Relaxed structures from a DFT study of Ce on Mg's site in MgAl2O4 (Fd-3m)

They can include metastable forms and reference structures, such as a clean host or a free molecule. Learned potentials proposed many of the starting structures, and made any amorphous part.

A periodic cell (Al52CeMg25O104, atomic moments summing to 1.5 μB), relaxed in r2SCAN with forces of up to 0.12 eV/Å left:
182
Lattice="12.1271 4.0424 0 4.0424 0 12.1271 0 -12.1271 4.0424" pbc="T T T"
Mg 9.067 0.995 1.004
O 1.908 -2.136 1.91
O 9.973 -2.108 1.896
O 4.146 0.12 1.905
O 12.237 0.088 1.916
Al 2.03 -4.045 2.028
Al 8.069 -2.012 2.014
Al 6.059 -0.003 2.03
O 3.939 -4.155 2.134
O 6.161 -1.909 2.134
O 7.957 -0.111 2.139
Al 12.093 1.956 2.059
O 10.163 2.08 2.16
Mg 7.071 -5.039 3.019
Mg 3.039 -1.019 3.037
Mg 11.092 -1.009 3.033
O 11.884 -5.817 3.797
O 6.171 -8.195 3.926
O 3.938 -5.954 3.931
O 2.138 -4.155 3.934
O 10.166 -4.099 3.903
O 7.958 -1.909 3.931
O 6.161 -0.113 3.938
Al 8.076 -8.087 4.035
Al 2.031 -6.059 4.038
Al 10.039 -6.027 4.009
Al 4.046 -4.044 4.046
Al 12.094 -3.974 4.006
Al 6.057 -2.023 4.045
O 11.988 2.079 3.986
O 8.169 -6.171 4.149
Al 8.069 -0.007 4.054
Al 10.079 1.997 4.068
O 4.148 -10.219 4.161
O 1.909 -7.974 4.16
O 9.985 -7.966 4.158
O 5.953 -3.934 4.152
O 4.151 -2.136 4.158
O 12.24 -2.107 4.151
O 1.909 0.116 4.151
O 9.975 0.091 4.169
O 8.173 1.897 4.175
Mg 5.076 -7.055 5.046
Ce 1.006 -11.117 5.051
Mg 9.076 -3.011 5.059
Mg 5.072 1.007 5.082
Mg 13.148 0.989 5.071
O 9.987 -6.178 5.947
O 12.249 -3.932 5.946
O 5.975 -10.213 5.955
O 8.169 -7.976 5.953
O 1.916 -6.149 5.954
O 4.155 -3.936 5.957
O 5.954 -2.134 5.956
O 8.184 0.099 5.967
O 9.981 1.895 5.976
Al 4.111 -10.068 6.102
Al 10.038 -8.119 6.097
Al 2.06 -8.014 6.101
Al 8.078 -6.058 6.066
Al 6.067 -4.042 6.064
Al 4.044 -2.026 6.065
Al 12.127 -2.016 6.069
Al 2.028 -0.008 6.066
Al 10.1 -0.009 6.072
Al 8.079 2.016 6.079
O 3.986 -8.142 6.205
O 6.178 -5.946 6.178
O 7.978 -4.152 6.169
O 2.133 -1.914 6.175
O 10.221 -1.916 6.173
O 3.933 -0.116 6.172
O 12.016 -0.115 6.18
O 2.266 -9.86 6.308
O 11.884 -8.326 6.305
Mg 7.073 -9.094 7.1
Mg 11.118 -5.056 7.07
Mg 3.043 -5.048 7.088
Mg 7.079 -1.028 7.079
O 3.988 -9.964 8.03
O 10.165 -8.224 8.025
O 2.162 -8.143 8.028
O 7.981 -5.951 7.972
O 6.185 -4.151 7.969
O 3.932 -1.912 7.974
O 12.025 -1.912 7.973
O 10.225 -0.119 7.974
Al 4.07 -8.055 8.113
Al 12.093 -8.122 8.15
Al 6.075 -6.052 8.094
Al 8.098 -4.046 8.075
Al 10.117 -2.031 8.079
Al 4.039 -0.003 8.077
Al 12.13 0 8.084
Al 14.149 2.023 8.087
Al 2.061 -10.07 8.154
O 5.975 -7.956 8.217
O 12.25 -6.184 8.19
O 4.171 -6.148 8.213
O 10.008 -3.941 8.184
O 8.213 -2.145 8.177
O 5.955 0.112 8.173
O 14.041 0.115 8.195
O 12.237 1.912 8.192
Mg 9.077 -7.066 9.114
Mg 5.049 -3.047 9.077
Mg 13.134 -3.01 9.116
Mg 9.116 1.017 9.076
O 12.238 -7.977 10.017
O 4.168 -7.949 10.019
O 5.966 -6.157 10.009
O 14.042 -6.173 10.019
O 8.213 -3.948 9.979
O 10.016 -2.146 9.979
Al 6.097 -0.031 10.041
O 4.158 0.12 9.985
O 12.238 0.115 9.992
O 14.041 1.922 9.997
Al 6.073 -8.07 10.122
Al 12.124 -6.06 10.106
Al 4.05 -6.045 10.114
Al 10.114 -4.051 10.093
Al 8.11 -2.043 10.082
Al 14.149 0.014 10.106
Al 12.13 2.024 10.101
O 6.178 -9.984 10.23
O 7.976 -8.194 10.233
O 10.22 -5.958 10.212
O 12.02 -4.155 10.209
O 3.932 -4.138 10.219
O 6.202 -1.958 10.166
O 14.26 -1.89 10.217
O 8.025 -0.135 10.167
O 10.218 2.134 10.212
Mg 3.031 -9.067 11.118
Mg 11.107 -9.105 11.119
Mg 7.095 -5.046 11.114
Mg 11.113 -1.011 11.098
Mg 15.166 3.04 11.124
O 6.303 -0.238 11.885
O 7.976 -9.99 12.028
O 6.18 -8.186 12.029
O 14.258 -8.198 12.014
O 3.925 -5.934 12.015
O 12.014 -5.949 12.007
O 10.218 -4.158 12.005
O 8.026 -1.96 11.989
O 14.253 -0.095 12.015
O 12.012 2.133 12.01
Al 6.069 -10.095 12.127
Al 8.09 -8.08 12.134
Al 10.11 -6.063 12.123
Al 4.036 -4.038 12.125
Al 12.119 -4.033 12.115
Al 6.099 -2.083 12.096
Al 14.137 -2.002 12.119
Al 8.148 -0.033 12.092
O 4.152 -10.21 12.213
O 10.001 -7.973 12.237
O 8.202 -6.169 12.238
O 5.958 -3.952 12.24
O 14.022 -3.907 12.218
O 12.223 -2.117 12.225
O 10.015 0.114 12.236
O 4.162 -2.131 12.25
Mg 13.121 -7.08 13.116
Mg 5.06 -7.044 13.12
Mg 9.114 -3.051 13.142
O 5.949 -10.217 14.032
O 8.2 -7.97 14.04
O 10.002 -6.171 14.035
O 12.215 -3.914 14.019
Al 4.008 -10.068 14.081
Al 10.108 -8.082 14.144
Al 8.093 -6.062 14.147
Al 14.123 -4.013 14.123
O 3.905 -8.139 14.207
O 14.208 -5.922 14.207
O 12.016 -8.194 14.254
O 6.183 -5.951 14.26
Mg 7.08 -9.088 15.15
Al 10.106 -10.099 16.162

A periodic cell (Al52CeMg25O104, charge +1, atomic moments summing to 0.9 μB), relaxed in r2SCAN with forces of up to 0.20 eV/Å left:
182
Lattice="12.1271 4.0424 0 4.0424 0 12.1271 0 -12.1271 4.0424" pbc="T T T"
Mg 9.068 0.996 1.007
O 1.902 -2.106 1.903
O 9.979 -2.11 1.901
O 4.127 0.124 1.899
O 12.238 0.098 1.912
Al 2.029 -4.043 2.028
Al 8.07 -2.012 2.015
Al 6.06 -0.003 2.03
O 3.933 -4.145 2.133
O 6.158 -1.906 2.132
O 7.958 -0.109 2.138
Al 12.091 1.955 2.059
O 10.172 2.09 2.154
Mg 7.072 -5.041 3.022
Mg 11.096 -1.006 3.032
Mg 3.054 -1.029 3.053
O 11.901 -5.835 3.819
O 6.169 -8.195 3.928
O 3.933 -5.954 3.93
O 2.135 -4.146 3.93
O 10.173 -4.109 3.909
O 7.959 -1.907 3.929
O 6.156 -0.111 3.934
Al 8.079 -8.09 4.033
Al 2.029 -6.056 4.034
Al 10.035 -6.028 4.007
Al 4.047 -4.045 4.048
Al 12.093 -3.969 4.006
Al 6.061 -2.024 4.046
O 11.994 2.09 3.975
O 12.24 -2.11 4.15
Al 8.069 -0.004 4.052
O 1.906 0.118 4.136
Al 10.079 1.999 4.067
O 4.129 -10.223 4.161
O 1.905 -7.987 4.159
O 10.011 -7.967 4.159
O 8.176 -6.176 4.15
O 5.954 -3.935 4.153
O 4.157 -2.141 4.164
O 9.978 0.097 4.164
O 8.175 1.902 4.17
Mg 5.073 -7.053 5.046
Ce 1.01 -11.122 5.05
Mg 9.075 -3.011 5.056
Mg 5.07 1.009 5.08
Mg 13.144 0.992 5.072
O 8.176 -7.976 5.95
O 1.913 -6.152 5.949
O 10.013 -6.186 5.94
O 12.251 -3.947 5.939
O 5.968 -10.213 5.951
O 4.154 -3.936 5.959
O 5.955 -2.135 5.958
O 8.184 0.103 5.963
O 9.981 1.899 5.972
Al 4.112 -10.066 6.099
Al 10.035 -8.12 6.098
Al 2.058 -8.01 6.097
Al 8.081 -6.058 6.067
Al 6.068 -4.045 6.064
Al 4.047 -2.027 6.07
Al 12.123 -2.015 6.068
Al 2.029 -0.007 6.068
Al 10.099 -0.008 6.069
Al 8.076 2.018 6.078
O 3.975 -8.149 6.196
O 6.181 -5.949 6.176
O 7.983 -4.157 6.168
O 2.133 -1.91 6.171
O 10.221 -1.919 6.17
O 3.931 -0.113 6.173
O 12.014 -0.116 6.176
O 2.246 -9.875 6.29
O 11.899 -8.307 6.292
Mg 7.072 -9.093 7.094
Mg 3.04 -5.048 7.085
Mg 11.108 -5.043 7.082
Mg 7.077 -1.023 7.076
O 3.975 -9.971 8.017
O 2.155 -8.151 8.017
O 10.171 -8.218 8.018
O 7.985 -5.955 7.969
O 6.185 -4.155 7.968
O 3.93 -1.91 7.979
O 12.023 -1.916 7.969
O 10.222 -0.119 7.97
Al 4.066 -8.057 8.111
Al 6.074 -6.056 8.092
Al 8.093 -4.047 8.077
Al 10.113 -2.027 8.079
Al 4.035 -0.005 8.082
Al 12.127 -0.002 8.081
Al 14.143 2.019 8.08
Al 2.058 -10.07 8.156
Al 12.092 -8.12 8.155
O 5.969 -7.961 8.213
O 4.166 -6.153 8.209
O 12.251 -6.187 8.176
O 10.001 -3.935 8.19
O 8.207 -2.142 8.179
O 5.95 0.113 8.18
O 14.038 0.113 8.19
O 12.232 1.911 8.189
Mg 9.076 -7.068 9.116
Mg 5.051 -3.05 9.074
Mg 13.134 -3.009 9.114
Mg 9.116 1.015 9.075
O 4.162 -7.955 10.015
O 12.241 -7.975 10.013
O 5.962 -6.161 10.006
O 14.041 -6.175 10.014
O 8.207 -3.946 9.983
O 10.011 -2.142 9.983
Al 6.099 -0.035 10.035
O 4.16 0.12 10.017
O 12.233 0.112 9.99
O 14.027 1.91 9.985
Al 6.068 -8.073 10.121
Al 12.123 -6.058 10.109
Al 4.048 -6.046 10.113
Al 10.111 -4.048 10.098
Al 8.109 -2.043 10.082
Al 14.145 0.006 10.102
Al 12.121 2.02 10.098
O 6.174 -9.987 10.232
O 7.972 -8.195 10.232
O 10.222 -5.957 10.208
O 12.021 -4.156 10.205
O 3.932 -4.134 10.22
O 6.196 -1.952 10.173
O 14.261 -1.892 10.218
O 8.018 -0.13 10.173
O 10.211 2.135 10.215
Mg 3.031 -9.073 11.119
Mg 11.106 -9.102 11.119
Mg 7.088 -5.049 11.114
Mg 11.115 -1.012 11.102
Mg 15.138 3.013 11.098
O 6.293 -0.226 11.897
O 7.97 -9.992 12.032
O 6.175 -8.191 12.033
O 14.26 -8.197 12.02
O 3.926 -5.934 12.016
O 12.015 -5.949 12.008
O 10.22 -4.157 12.006
O 8.018 -1.952 11.994
O 14.256 -0.091 12.015
O 12.016 2.135 12.011
Al 6.068 -10.094 12.13
Al 8.088 -8.078 12.13
Al 10.11 -6.062 12.122
Al 4.033 -4.037 12.122
Al 12.122 -4.034 12.116
Al 6.101 -2.089 12.091
Al 14.14 -2.004 12.122
Al 8.155 -0.034 12.089
O 4.151 -10.215 12.223
O 10 -7.972 12.237
O 8.2 -6.167 12.236
O 5.953 -3.944 12.242
O 14.027 -3.912 12.222
O 12.227 -2.119 12.228
O 10.01 0.117 12.237
O 4.164 -2.103 12.25
Mg 13.119 -7.079 13.117
Mg 5.056 -7.045 13.121
Mg 9.116 -3.051 13.139
O 8.204 -7.961 14.034
O 10.001 -6.167 14.036
O 12.219 -3.917 14.023
O 5.941 -10.226 14.063
Al 4.005 -10.069 14.08
Al 10.11 -8.077 14.143
Al 8.092 -6.055 14.144
Al 14.124 -4.015 14.125
O 3.91 -8.15 14.216
O 14.216 -5.929 14.216
O 12.019 -8.194 14.258
O 6.178 -5.951 14.259
Mg 7.092 -9.072 15.138
Al 10.108 -10.097 16.161

A periodic cell (Al24CeMg11O48, charge +2), relaxed in HSE06:
84
Lattice="-8.0847 -4.0424 4.0424 -4.0424 4.0424 8.0847 -4.0424 8.0847 -4.0424" pbc="T T T"
Al -4.065 5.985 -2
O -5.968 6.161 -1.901
O -9.928 3.867 -0.181
O -4.159 6.161 -0.102
O -5.968 7.96 -0.101
Al -2.101 2.043 -0.026
Al -8.002 4.015 -0.024
Al -6.065 6.055 0.003
O -3.947 1.905 0.111
O -6.156 4.149 0.114
O -8.003 5.937 0.121
Mg -7.058 1.008 1.001
Ce -11.118 5.049 1.007
Mg -7.077 9.096 1.005
O -3.942 0.119 1.898
O -10.229 1.943 1.894
O -2.102 1.898 1.895
O -8 4.161 1.898
O -6.157 5.943 1.908
Al -2.099 -0.021 2.039
Al -4.049 2.027 2.022
Al -6.054 4.031 2.027
Al -8.004 6.08 2.043
O -8.204 -0.095 2.116
O -5.958 2.129 2.136
O -4.148 3.92 2.13
O -8.183 7.986 2.14
O -12.303 3.867 2.194
O -9.931 6.234 2.191
Mg -5.035 -0.994 3.009
Mg -9.073 3.013 3.049
Mg -5.047 7.068 3.029
O -8.257 -1.846 3.865
O -10.007 -0.095 3.918
O -4.152 2.128 3.93
O -5.949 3.932 3.93
O -8.184 6.177 3.939
O -9.982 7.985 3.94
Al -8.104 0.076 4.019
Al -6.056 2.024 4.033
Al -4.049 4.036 4.032
Al -8.08 8.085 4.042
Al -12.146 4.015 4.119
O -10.225 4.161 4.123
O -12.001 5.937 4.119
Al -10.079 6.08 4.118
O -6.182 0.077 4.161
O -7.962 1.919 4.16
O -6.174 8.18 4.15
O -7.961 10.027 4.161
Mg -11.118 9.096 5.045
Mg -11.121 1.008 5.064
Mg -7.072 5.044 5.051
O -7.961 0.077 5.94
O -6.181 1.918 5.942
O -7.972 8.181 5.948
O -12.008 4.149 5.965
O -3.919 4.163 5.978
O -10.214 5.943 5.965
Al -6.042 0.073 6.081
Al -8.089 2.025 6.067
Al -10.095 4.031 6.068
Al -12.119 6.055 6.058
Al -6.065 8.087 6.058
O -9.987 2.129 6.165
O -8.192 3.932 6.173
O -14.023 6.161 6.154
O -5.96 6.181 6.162
O -12.223 7.96 6.155
Mg -9.113 -0.994 7.087
Mg -5.072 3.017 7.05
Mg -9.093 7.068 7.075
O -8.192 2.128 7.97
O -9.992 3.92 7.974
O -12.225 6.162 7.963
Al -10.1 2.027 8.073
Al -8.091 4.037 8.073
Al -14.122 5.984 8.057
O -10.224 0.119 8.179
O -12.011 1.905 8.176
O -6.144 4.163 8.203
Al -10.083 -0.021 10.023
O -10.227 1.898 10.021
Al -12.148 2.043 10.021

A periodic cell (Al24CeMg11O48, charge +1, net moment 1 μB), relaxed in HSE06 with forces of up to 0.14 eV/Å left:
84
Lattice="-8.0847 -4.0424 4.0424 -4.0424 4.0424 8.0847 -4.0424 8.0847 -4.0424" pbc="T T T"
Al -4.077 6.007 -1.991
O -5.997 6.143 -1.886
O -9.876 3.82 -0.236
O -4.179 6.139 -0.076
O -5.996 7.947 -0.077
Al -2.086 2.055 -0.034
Al -8.017 4.001 -0.035
Al -6.08 6.05 0.012
O -3.946 1.91 0.108
O -6.165 4.139 0.12
O -8.007 5.929 0.127
Mg -7.047 1.007 0.996
Ce -11.115 5.036 1.005
Mg -7.083 9.1 1.003
O -3.945 0.117 1.9
O -2.116 1.902 1.899
O -10.23 1.952 1.891
O -7.997 4.152 1.904
O -6.167 5.937 1.921
Al -10.112 0.022 2.011
Al -4.044 2.028 2.022
Al -6.066 4.029 2.031
O -8.211 -0.069 2.095
Al -2.089 -0.029 2.051
O -5.953 2.126 2.136
O -4.155 3.922 2.138
Al -8.021 6.087 2.056
O -12.356 3.825 2.243
O -9.885 6.281 2.239
O -8.164 8.008 2.153
Mg -5.037 -1.003 3.018
Mg -9.079 3.01 3.045
Mg -5.055 7.074 3.03
O -8.303 -1.8 3.823
O -10.028 -0.068 3.911
O -4.154 2.13 3.93
O -5.952 3.924 3.935
Al -8.111 0.061 4.012
Al -6.056 2.015 4.036
Al -4.05 4.037 4.04
O -8.161 6.192 3.961
O -9.969 8.009 3.96
Al -8.076 8.103 4.047
Al -12.155 4.003 4.104
O -10.217 4.151 4.13
O -11.994 5.929 4.119
Al -10.067 6.086 4.102
O -6.172 8.198 4.147
O -6.177 0.087 4.159
O -7.963 1.915 4.16
O -7.96 10.038 4.161
Mg -11.118 9.101 5.04
Mg -11.128 1.008 5.075
Mg -7.072 5.04 5.051
O -7.962 0.087 5.944
O -6.177 1.916 5.946
O -12.002 4.137 5.958
O -3.921 4.162 5.969
O -10.2 5.936 5.957
Al -12.109 6.047 6.043
O -7.975 8.2 5.95
Al -6.032 0.059 6.091
Al -8.087 2.015 6.067
Al -10.092 4.027 6.057
O -14.007 6.14 6.125
O -5.983 6.198 6.14
O -12.197 7.946 6.126
O -9.986 2.125 6.17
O -8.188 3.923 6.171
Mg -9.1 -1.008 7.082
Mg -5.068 3.024 7.056
Mg -9.093 7.076 7.067
O -12.196 6.137 7.943
O -8.193 2.129 7.969
O -9.984 3.92 7.968
Al -14.112 6.004 8.044
Al -10.1 2.026 8.079
Al -8.083 4.038 8.072
O -10.221 0.115 8.177
O -12.013 1.908 8.178
O -6.157 4.162 8.2
Al -10.069 -0.033 10.032
O -10.223 1.901 10.011
Al -12.157 2.054 10.038

A periodic cell (Al24CeMg11O48, net moment 2 μB), relaxed in HSE06:
84
Lattice="-8.0847 -4.0424 4.0424 -4.0424 4.0424 8.0847 -4.0424 8.0847 -4.0424" pbc="T T T"
Al -4.073 6.009 -1.993
O -5.999 6.135 -1.884
O -9.868 3.807 -0.246
O -4.18 6.132 -0.068
O -5.998 7.945 -0.069
Al -2.082 2.051 -0.028
Al -8.026 4.005 -0.032
Al -6.076 6.048 0.013
O -3.955 1.909 0.109
O -6.165 4.134 0.121
O -7.982 5.931 0.126
Mg -7.045 1.006 0.998
Ce -11.116 5.049 1.007
Mg -7.086 9.104 1
O -3.96 0.106 1.911
O -10.225 1.922 1.898
O -2.15 1.904 1.908
O -7.976 4.147 1.909
O -6.164 5.936 1.925
Al -4.052 2.021 2.024
Al -6.066 4.03 2.029
O -8.211 -0.067 2.09
Al -2.089 -0.031 2.054
O -5.955 2.128 2.135
O -4.159 3.923 2.135
Al -8.026 6.086 2.053
Al -10.072 8.146 2.05
O -8.157 8.011 2.155
O -12.368 3.807 2.254
O -9.869 6.295 2.253
Mg -5.061 -1.027 3.039
Mg -9.095 3.022 3.028
Mg -5.055 7.076 3.027
O -8.318 -1.786 3.805
O -10.032 -0.067 3.911
O -4.157 2.133 3.928
O -5.951 3.928 3.932
Al -8.108 0.059 4.015
Al -6.057 2.025 4.041
Al -4.044 4.037 4.033
O -8.156 6.194 3.967
O -9.967 8.011 3.966
Al -8.073 8.1 4.049
Al -12.154 4.005 4.096
O -10.213 4.147 4.147
O -11.996 5.931 4.141
Al -10.07 6.086 4.096
O -6.167 8.193 4.146
O -6.173 0.117 4.159
O -7.967 1.928 4.155
O -7.962 10.007 4.16
Mg -11.122 9.104 5.036
Mg -11.125 1.006 5.077
Mg -7.071 5.037 5.051
O -7.963 0.117 5.95
O -3.921 4.159 5.936
O -6.167 1.933 5.955
O -12.001 4.134 5.957
O -10.197 5.936 5.958
Al -12.109 6.047 6.046
O -7.977 8.193 5.955
Al -8.081 2.025 6.065
Al -10.093 4.03 6.057
O -14.007 6.135 6.123
O -5.988 6.197 6.135
O -12.191 7.945 6.124
O -9.987 2.128 6.168
O -8.191 3.928 6.171
Mg -9.083 -1.027 7.062
Mg -5.039 3.05 7.084
Mg -9.096 7.076 7.067
O -12.19 6.132 7.942
O -8.194 2.133 7.965
O -9.987 3.923 7.963
Al -14.116 6.009 8.05
Al -10.098 2.021 8.07
Al -8.09 4.037 8.079
O -10.211 0.106 8.162
O -12.013 1.909 8.167
O -6.187 4.159 8.201
Al -10.068 -0.031 10.033
O -10.214 1.904 9.972
Al -12.15 2.051 10.04
Al -14.155 4.059 10.094

A periodic cell (Al24CeMg11O48, charge -2), relaxed in HSE06 with forces of up to 0.11 eV/Å left:
84
Lattice="-8.0847 -4.0424 4.0424 -4.0424 4.0424 8.0847 -4.0424 8.0847 -4.0424" pbc="T T T"
Al -4.072 6.006 -1.996
O -5.996 6.133 -1.88
O -9.858 3.813 -0.252
O -4.181 6.133 -0.07
O -5.997 7.945 -0.066
Al -2.081 2.043 -0.03
Al -8.021 4.005 -0.033
Al -6.076 6.048 0.013
O -3.957 1.907 0.118
O -6.159 4.139 0.114
O -7.98 5.934 0.122
Mg -7.047 1.009 1.005
Ce -11.118 5.037 1.001
Mg -7.089 9.109 1.001
O -3.963 0.104 1.919
O -10.229 1.901 1.893
O -2.147 1.899 1.91
O -7.96 4.149 1.897
O -6.161 5.942 1.918
Al -4.052 2.018 2.025
Al -6.061 4.031 2.025
O -8.214 -0.072 2.087
Al -2.093 -0.034 2.054
O -5.952 2.132 2.134
O -4.157 3.925 2.13
Al -8.026 6.082 2.051
O -9.872 6.3 2.249
O -8.155 8.007 2.155
O -12.376 3.811 2.266
Mg -5.069 -1.022 3.041
Mg -9.115 3.042 3.007
Mg -5.052 7.069 3.032
O -8.314 -1.778 3.808
O -10.034 -0.071 3.908
O -4.154 2.132 3.921
O -5.944 3.932 3.923
Al -8.112 0.07 4.01
Al -6.058 2.033 4.043
Al -4.038 4.035 4.027
O -8.156 6.19 3.966
O -9.968 8.006 3.967
Al -8.073 8.094 4.05
Al -12.155 4.005 4.103
O -12 5.934 4.142
Al -10.071 6.083 4.097
O -6.169 8.185 4.143
O -6.176 0.126 4.162
O -7.972 1.939 4.15
O -10.225 4.149 4.163
O -7.962 9.982 4.161
Mg -11.121 9.109 5.033
Mg -11.117 1.009 5.075
Mg -7.069 5.025 5.053
O -7.959 0.126 5.947
O -3.906 4.151 5.916
O -6.16 1.941 5.961
O -12.009 4.139 5.964
O -10.205 5.942 5.962
Al -12.11 6.048 6.047
O -7.98 8.184 5.954
Al -6.028 0.069 6.094
Al -8.079 2.032 6.064
Al -10.098 4.031 6.062
O -14.003 6.132 6.126
O -5.989 6.196 6.134
O -12.188 7.945 6.125
Al -6.072 8.095 6.051
O -9.988 2.131 6.171
O -8.199 3.932 6.178
Mg -9.081 -1.022 7.053
Mg -5.021 3.073 7.101
Mg -9.091 7.069 7.071
O -12.191 6.132 7.942
O -8.2 2.132 7.968
O -9.992 3.925 7.966
Al -10.097 2.018 8.07
Al -8.095 4.035 8.085
Al -14.118 6.008 8.05
O -10.203 0.104 8.16
O -12.004 1.907 8.165
O -6.206 4.152 8.215
Al -10.068 -0.034 10.03
O -10.212 1.898 9.976
Al -12.152 2.044 10.04

A periodic cell (Al24CeMg11O48, charge -1, net moment 3 μB), relaxed in HSE06 with forces of up to 0.15 eV/Å left:
84
Lattice="-8.0847 -4.0424 4.0424 -4.0424 4.0424 8.0847 -4.0424 8.0847 -4.0424" pbc="T T T"
Al -4.083 6.002 -1.997
O -6.009 6.124 -1.884
O -9.855 3.797 -0.266
O -4.189 6.122 -0.067
O -6.011 7.938 -0.067
Al -2.075 2.044 -0.03
Al -8.029 3.998 -0.04
Al -6.083 6.043 0.013
O -3.956 1.919 0.118
O -6.17 4.13 0.114
O -7.988 5.927 0.121
Mg -7.047 1.013 1.001
Ce -11.113 5.023 1.009
Mg -7.093 9.104 0.997
O -3.969 0.108 1.927
O -10.234 1.943 1.89
O -2.126 1.894 1.904
O -7.978 4.144 1.899
O -6.172 5.935 1.921
Al -10.106 0.021 2.016
Al -2.098 -0.042 2.048
Al -4.049 2.021 2.024
Al -6.068 4.027 2.025
O -8.21 -0.058 2.092
O -5.953 2.13 2.139
O -4.156 3.923 2.129
Al -8.036 6.082 2.05
Al -10.061 8.156 2.059
O -8.146 8.009 2.159
O -12.389 3.792 2.268
O -9.869 6.313 2.251
Mg -9.085 3.02 3.034
Mg -5.056 7.072 3.024
Mg -5.072 -1.023 3.05
O -8.31 -1.761 3.81
O -10.03 -0.06 3.913
O -4.148 2.136 3.92
O -5.946 3.934 3.923
Al -8.103 0.067 4.019
Al -4.039 4.044 4.018
O -8.152 6.185 3.969
O -9.964 8.008 3.974
Al -6.047 2.036 4.054
Al -12.162 3.997 4.092
O -10.223 4.145 4.14
O -12.002 5.928 4.124
Al -10.07 6.082 4.085
Al -8.068 8.084 4.053
O -6.166 0.131 4.172
O -7.957 1.933 4.167
O -6.159 8.187 4.152
O -7.96 9.962 4.162
Mg -11.125 9.104 5.028
Mg -11.121 1.011 5.077
Mg -7.065 5.03 5.057
O -12.008 4.134 5.949
O -3.915 4.154 5.884
O -10.204 5.936 5.948
O -7.951 0.125 5.956
O -6.144 1.949 5.98
Al -12.112 6.046 6.036
O -7.969 8.186 5.963
Al -8.069 2.035 6.075
Al -10.097 4.028 6.053
O -14.007 6.127 6.113
O -5.983 6.196 6.139
O -12.19 7.939 6.11
O -9.984 2.132 6.168
O -8.2 3.934 6.176
Mg -9.082 -1.013 7.058
Mg -4.992 3.106 7.13
Mg -9.097 7.068 7.065
O -12.19 6.125 7.932
O -8.204 2.136 7.974
O -9.995 3.927 7.965
Al -14.119 6.004 8.04
Al -10.101 2.024 8.073
Al -8.106 4.044 8.086
O -10.201 0.112 8.156
O -12.007 1.921 8.166
O -6.239 4.153 8.209
Al -10.076 -0.037 10.027
O -10.218 1.898 9.988
Al -12.151 2.045 10.047

A periodic cell (Al24CeMg11O48, charge -1, net moment 1 μB), relaxed in HSE06 with forces of up to 0.14 eV/Å left:
84
Lattice="-8.0847 -4.0424 4.0424 -4.0424 4.0424 8.0847 -4.0424 8.0847 -4.0424" pbc="T T T"
Al -4.073 6.011 -1.991
O -5.995 6.13 -1.882
O -9.863 3.809 -0.246
O -4.175 6.132 -0.066
O -5.993 7.944 -0.064
Al -2.083 2.05 -0.032
Al -8.02 4.007 -0.028
Al -6.069 6.046 0.018
O -3.954 1.907 0.109
O -6.156 4.132 0.122
O -7.964 5.931 0.131
Mg -7.042 1.005 1
Ce -11.122 5.058 1.001
Mg -7.087 9.108 0.997
O -3.966 0.097 1.917
O -10.229 1.922 1.894
O -2.155 1.897 1.9
O -7.959 4.148 1.911
O -6.16 5.937 1.93
Al -4.058 2.013 2.023
Al -6.062 4.03 2.03
O -8.215 -0.064 2.085
Al -2.094 -0.035 2.057
O -5.955 2.132 2.133
O -4.16 3.921 2.132
Al -8.024 6.085 2.056
O -8.153 8.012 2.156
O -12.369 3.808 2.259
O -9.864 6.293 2.257
Mg -9.099 3.031 3.021
Mg -5.054 7.077 3.029
Mg -5.077 -1.043 3.054
O -8.323 -1.786 3.799
O -10.039 -0.065 3.908
O -4.161 2.132 3.923
O -5.948 3.931 3.928
Al -8.113 0.061 4.012
Al -6.062 2.03 4.04
Al -4.041 4.034 4.027
O -8.149 6.194 3.973
O -9.967 8.011 3.968
Al -8.073 8.097 4.048
O -7.973 1.934 4.149
Al -12.152 4.006 4.102
Al -10.066 6.086 4.098
O -6.166 8.194 4.149
O -6.18 0.131 4.16
O -10.213 4.149 4.155
O -11.993 5.932 4.153
O -7.964 10.001 4.16
Mg -11.126 9.108 5.034
Mg -11.122 1.005 5.082
Mg -7.069 5.032 5.051
O -7.966 0.135 5.946
O -3.925 4.151 5.921
O -6.167 1.937 5.955
O -12 4.134 5.964
O -10.193 5.938 5.961
O -7.973 8.194 5.956
Al -6.033 0.06 6.09
Al -8.082 2.032 6.06
Al -10.092 4.032 6.058
Al -12.106 6.049 6.052
O -14.005 6.132 6.128
O -5.993 6.197 6.13
O -12.188 7.945 6.129
O -9.99 2.135 6.165
O -8.193 3.932 6.173
Mg -9.074 -1.035 7.051
Mg -5.043 3.044 7.076
Mg -9.092 7.075 7.068
O -12.189 6.133 7.946
O -8.198 2.134 7.961
O -9.99 3.923 7.961
Al -10.101 2.017 8.064
Al -8.094 4.034 8.082
Al -14.115 6.012 8.051
O -10.208 0.101 8.156
O -12.015 1.909 8.166
O -6.194 4.152 8.201
Al -10.068 -0.032 10.03
O -10.224 1.899 9.963
Al -12.154 2.049 10.039
Al -14.153 4.058 10.096
